| Compound | Space group | Case | Functional | Remark | Result | expt. |
|---|---|---|---|---|---|---|
| AgCuGa$_{2}$O$_{4}$ | P-6m2 | - | MACE-MPA-0 (machine-learned potential) | - | elastic constant C44 26.18 GPa; Poisson's ratio (Hill average) 0.327 | - |
| RhPtAl$_{2}$ | Pmmm | - | GGA-PBEsol | without LO-TO splitting | highest zone-center phonon frequency 394 cm-1 | - |
| TiRu$_{3}$ | Pm-3m | - | RPA@r2SCAN | - | formation energy -0.18 eV/atom | - |
| Rh$_{2}$AgIn | P4/mmm | - | HSE | - | calculated band gap 0.00 eV | - |
| SnPbSi$_{2}$O$_{8}$ | C2/m | - | GGA-PBEsol | doubtful: two programs disagree under PBEsol | mean lattice thermal conductivity at 300 K 7.483 W/(m K); mean lattice thermal conductivity at 300 K with a single isotope of each element 7.545 W/(m K) | - |
| Ga7P4N3 | R3m | - | PET-OMat-S (machine-learned potential) | - | formation energy -0.22 eV/atom | - |
| ScTiB$_{4}$ | Immm | - | SevenNet-l3i5 (machine-learned potential) | - | formation energy -0.97 eV/atom | - |
| YNiC$_{2}$ | Amm2 | - | r²SCAN | - | formation energy -0.51 eV/atom | - |
| InAlSe$_{3}$ | C2/m | at 1.5 gigapascals | rVV10 | - | calculated band gap 0.38 eV | - |
| Sc$_{5}$Ga$_{3}$N$_{8}$ | R-3m | - | r²SCAN | doubtful | lattice thermal conductivity along the c axis at 300 K 7.315 W/(m K) | - |
| Li3LaAs2 | P-3m1 | - | HSE | - | calculated band gap 0.87 eV | - |
| TiCu$_{2}$Al | Fm-3m | under uniaxial strain of -3% in the [110] direction | r²SCAN | - | volume 13.2 Å³/atom | unstrained TiCu2Al (Fm-3m): volume = 13.66 Å³/atom (diffraction) |
| Sc$_{4}$AlGa$_{3}$ | Cm | - | r²SCAN | without LO-TO splitting | highest zone-center phonon frequency 345 cm-1 | - |
| Li$_{2}$HgSiTe$_{4}$ | I-42m | - | r²SCAN | - | lowest optical phonon at the zone centre (negative if imaginary) 33.08 cm⁻¹ | - |
| BaScCuTe3 | Cmcm | - | r²SCAN | - | transverse speed of sound in a polycrystal 2.007 km/s; elastic Debye temperature 214.7 K | - |
| CuGeP2 | I-42d | - | MACE-MPA-0 (machine-learned potential) | - | shear modulus (Hill average) 29.31 GPa; Young's modulus (Hill average) 77.61 GPa; elastic constant C11 96.12 GPa; elastic constant C12 66.22 GPa; elastic constant C13 59.30 GPa; elastic constant C33 99.03 GPa | - |
| Hf$_{2}$SnPtSe$_{8}$ | P2/m | - | r2SCAN+D3(BJ) | - | lattice constant a 6.465 Å; lattice constant b 3.755 Å; lattice constant c 12.25 Å; density 7.274 g/cm³; mean distance to the nearest neighbour 2.623 Å; β of the conventional cell 90.77 ° | - |
| MgYCu$_{4}$ | F-43m | - | GGA-PBEsol | - | volume 15.0 Å³/atom | - |
| HgBi$_{2}$ | P-3m1 | - | r2SCAN+rVV10 | - | volume 32.0 Å³/atom | - |
| CsNbS$_{2}$ | P-6m2 | - | PBEsol+DMFT | - | calculated band gap 0.53 eV | - |
| Ce2N2Se | P-3m1 | -3% biaxial strain in the (0001) plane, other dimensions held | r²SCAN | - | lowest optical phonon at the zone centre (negative if imaginary) 124.4 cm⁻¹ | - |
| Sc$_{6}$O | P-31m | - | r²SCAN | - | lattice constant a 5.703 Å; lattice constant c 5.218 Å; density 3.229 g/cm³; mean distance to the nearest neighbour 2.241 Å | - |
| NiAs-type SnCu | - | biaxially strained by +1% in the (0001) plane | HSE | - | calculated band gap 0.00 eV | - |
| CdMgTe$_{2}$ | P4/mmm | - | SevenNet-l3i5 (machine-learned potential) | without LO-TO splitting | highest zone-center phonon frequency 143 cm-1 | - |